{"compound": "HfO2", "space_group": "Pca21", "measured": "HfO2 (phase not stated): smallest direct gap 5.9 eV", "method": "HSE06@PBE", "theoretical lowest direct bandgap [eV]": 6.551}
{"compound": "SSe4Zn5", "space_group": "R3m, no. 160", "method": "GGA-PBEsol", "V/N [Å^3/atom]": 22}
{"compound": "AgCoO2Rb", "space_group": "Cccm, no. 66", "method": "PBE+U", "V/N [Å^3/atom]": 17}
{"compound": "GaGe2SbTe5", "space_group": "P3m1, no. 156", "system": "under biaxial strain of +3% in the (0001) plane", "method": "rev-vdW-DF2", "V/N [Å^3/atom]": 29}
{"compound": "O2Sc2Te", "space_group": "I4/mmm, no. 139", "method": "PW91", "remark": "doubtful: it includes the strain energy of another functional's geometry", "E_f [eV/atom]": -2.8}
{"compound": "MoNb", "space_group": "Cmmm, no. 65", "system": "under biaxial strain of -3% in the (001) plane", "method": "GGA-PBEsol", "theoretical band gap [eV]": 0.0}
{"compound": "N3Ti2Zr", "space_group": "P2/m, no. 10", "system": "-1.2% uniaxial deformation along [010]", "method": "GGA-PBEsol", "lattice constant a [Å]": 5.328, "b lattice parameter [Å]": 3.033, "lattice parameter c [Å]": 7.543, "mass per unit volume [g/cm³]": 6.238, "mean NN distance [Å]": 2.140, "shortest center-to-vertex distance in the Ti coordination polyhedron [Å]": 2.097}
{"compound": "Ge7Hf6Mn16", "space_group": "Fm-3m, no. 225", "method": "GGA-PBE", "net spin moment [μB per atom]": 0.5}
{"compound": "Ag2AlLi", "space_group": "Fm-3m, no. 225", "measured": "volume 15.74 Å³/atom (diffraction)", "method": "PET-MAD-S 1.6 (machine-learned potential)", "V/N [Å^3/atom]": 16}
{"compound": "Cd3ZnS4", "space_group": "Pm", "system": "on the lattice of Cd3ZnSe4", "method": "GLLB-SC", "theoretical band gap [eV]": 2.1}
{"compound": "Mn2Ni5Pt", "space_group": "P4/mmm, no. 123", "method": "revPBE", "D(E) averaged from about 0.2 eV below to about 0.2 eV above E_F [states/eV per atom]": 0.943, "spin polarization ratio near the Fermi energy [%]": 10.59, "largest local magnetic moment (spin contribution) [Bohr magnetons]": 3.260}
{"compound": "CoO2Pd delafossite", "system": "P = 6 GPa", "method": "GGA-PBE", "D(E) averaged from about 0.2 eV below to about 0.2 eV above E_F [states/eV per atom]": 0.181, "average Fermi velocity [10⁵ m/s]": 4.689}